How well do first-principles methods describe MnCoSi (Pnma)?

Volume. Calculations give 11.94 Å³/atom with PET-OMat-S (machine-learned potential), 11.42 Å³/atom with PBEsol, 11.96 Å³/atom with MACE-MPA-0 (machine-learned potential), 10.85 Å³/atom with LDA and 12 Å³/atom with r2SCAN. In the lab it is 12.27 Å³/atom (diffraction).